Calculated properties

1. Th$_{4}$CaGe$_{5}$ (#87): r²SCAN mean atomic volume 28.3 A^3/atom
2. ordered Mg$_{0.75}$Cd$_{0.25}$VF$_{4}$ (#44): r²SCAN+U mean atomic volume 12.2 A^3/atom
3. YSb$_{3}$Se$_{6}$ (#11): r²SCAN+rVV10 mean atomic volume 27.8 A^3/atom
4. MgFeTa4O12 (Cmmm): r²SCAN mean atomic volume 11.5 A^3/atom
5. MgLi$_{2}$Cs$_{3}$PSeS (#129): rev-vdW-DF2 mean atomic volume 27.4 A^3/atom
6. V$_{16}$InMg$_{30}$CuO$_{72}$ (#143): r²SCAN mean atomic volume 10.0 A^3/atom
7. ordered W$_{0.5}$Mo$_{0.5}$O$_{3}$ (#14): r²SCAN+rVV10 mean atomic volume 12.2 A^3/atom
8. TlGaO3 (C2/m): HSE06 mean atomic volume 13.3 A^3/atom
9. Hg$_{3}$Re$_{3}$Hf$_{5}$ (#129): r²SCAN mean atomic volume 19.2 A^3/atom
10. Cu$_{2}$SrSi (#63): r²SCAN mean atomic volume 19.0 A^3/atom
11. La$_{4}$Si$_{3}$ (#220): r²SCAN+rVV10 mean atomic volume 28.7 A^3/atom
12. AlLaSr$_{2}$O$_{5}$ (#46): r²SCAN mean atomic volume 14.4 A^3/atom
13. Na2Li2Sr2CaSi2N6 (Cm): r²SCAN mean atomic volume 13.3 A^3/atom
14. CuY$_{8}$Sr$_{3}$F$_{32}$ (#6): r²SCAN0 mean atomic volume 13.3 A^3/atom
15. rubidium copper scandium fluoride Rb2CuScF6 (Fm-3m), no spin: r²SCAN+U mean atomic volume 15.4 A^3/atom
16. As$_{4}$O$_{6}$ (#194): r²SCAN+rVV10 mean atomic volume 18.1 A^3/atom [measured: As4O6 (P21/c): volume = 16.56 Å³/atom (diffraction)]